Simulation summary

DFT (PBE) run on Ba6GaN5 [P63/mcm] finished: ρ = 5.300 g/cm3, average distance from each atom to its closest neighbor = 2.481 Å, unit-cell edge length a = 7.085 Å, unit cell dimension c = 13.89 Å, mean distance between the barium site and the 3 closest atoms = 2.774 Å
DFT (PBEsol) run on tetragonal ordered Hf0.5Zr0.5N [P4/mmm], +3% biaxial strain in the (100) plane finished: calculated electronic band gap = 0.00 eV
DFT (r2SCAN) run on rhombohedral Cs2HfBr3I3 [R3m] (remark: doubtful) finished: electron band mass = 1.42 m0
DFT (PBEsol) run on hexagonal IrCo7 intermetallic [P-6m2] finished: unit-cell edge length a = 2.530 Å, unit cell dimension c = 15.97 Å, ρ = 11.34 g/cm3, average distance from each atom to its closest neighbor = 2.442 Å, shortest Ir–neighbor distance in the first coordination shell = 2.530 Å, longest Ir–X distance (X = first-shell neighbor) = 2.593 Å
DFT (r2SCAN) run on rhombohedral CdCo2B2O7 [R3c] finished: largest single-site spin moment (m_max) = 2.960 Bohr magnetons
DFT (PBE) run on orthorhombic gallium aluminum arsenide Ga5AlAs6 [C222], -2% biaxial strain in the (001) plane finished: harmonic average of the effective mass of holes over crystal directions = 0.080 m0, energy relative to the unstrained structure = 6.700 meV per atom, mean biaxial stress (tension positive) = -2.272 GPa
DFT (PBEsol) run on monoclinic GePb3C3Sn [Pm], +2% biaxial strain in the (100) plane, other dimensions held finished: calculated electronic band gap = 0.00 eV
Stillinger-Weber (force field) run on monoclinic ordered Cd0.5Hg0.5Te [Cm], Cm order with 56% unlike pairs finished: E − E(Cm order, 39% unlike pairs) = -0.004 meV per atom
AM05 run on rock-salt zirconium carbide finished: DOS near E_F (about ±0.2 eV) = 0.154 states/eV per atom, average Fermi velocity = 5.637 10⁵ m/s, shear modulus (VRH average) = 173.1 GPa, VRH Young's modulus = 417.4 GPa, c11 = 504.6 GPa, c12 = 102.7 GPa [experimental value: shear modulus 170 GPa (cubic, 293 K, polycrystal average from single-crystal data), Young's modulus 400 GPa (298 K), C11 472 GPa (rock salt, single crystal), C12 100 GPa (rock salt (B1))]
rev-vdW-DF2 run on orthorhombic calcium gallium germanide Ca2GaGe [Amm2] finished: average volume per atom = 25.8 Å^3/atom
MACE-MPA-0 (machine-learned potential) run on Ti2CO [R-3m] (remark: without LO-TO splitting) finished: highest optical phonon frequency at Γ = 556 cm-1
MACE-MPA-0 (machine-learned potential) run on rhombohedral gallium aluminum oxide GaAlO3 [R3m], -1% biaxial strain in the (0001) plane finished: average volume per atom = 9.8 Å^3/atom
DFT (PBEsol) run on PbSb2O6-type strontium metaantimonate [P-31m] finished: average volume per atom = 14.5 Å^3/atom [experimental value: volume 14.35 Å³/atom (294 K, diffraction)]
MACE-MPA-0 (machine-learned potential) run on cubic TiNbRu2 intermetallic [Fm-3m] finished: lowest optical phonon frequency at Γ (imaginary shown as negative) = 166.4 cm-1
DFT-LDA run on Hf3TaS3Se5, free-standing 2D crystal, +1% biaxial strain in its plane finished: calculated electronic band gap = 0.00 eV
TPSS run on Pb2HfTiO6 [P4mm] finished: harmonic average of the effective mass of holes over crystal directions = 0.521 m0
DFT (r2SCAN) run on Hf3Ge [Pm-3n] finished: bulk elastic modulus = 120 GPa
PET-OMAD-S (machine-learned potential) run on MgZnO2 [R3m], -1.5% biaxial strain in the (10-10) plane (remark: without LO-TO splitting) finished: highest optical phonon frequency at Γ = 547 cm-1
DFT (PBEsol) run on tetragonal ErNi2B2C [I4/mmm] finished: average volume per atom = 10.5 Å^3/atom
SevenNet-0 (machine-learned potential) run on rhombohedral In2TeN [R-3m] finished: c11 = 58.03 GPa, c12 = 69.08 GPa, c13 = 54.49 GPa, c33 = 66.06 GPa, c44 = 11.80 GPa
MS2 run on orthorhombic lead cadmium tin selenide Pb3CdSn2Se6 [Cmmm] (remark: doubtful) finished: DOS near E_F (about ±0.4 eV) = 0.053 states/eV per atom
MACE-MPA-0 (machine-learned potential) run on monoclinic lanthanum yttrium ruthenium antimonide LaYRu4Sb4 [C2/m], -0.75% uniaxial strain along [001] finished: average volume per atom = 21.3 Å^3/atom
DFT (PBE) run on SrHgAsBr [Pmm2] finished: bulk elastic modulus = 19 GPa
DFT (PBEsol) run on antiperovskite Cr3PtN, +1.2% biaxial strain in the (111) plane finished: magnetic moment per atom = 0.24 μB/atom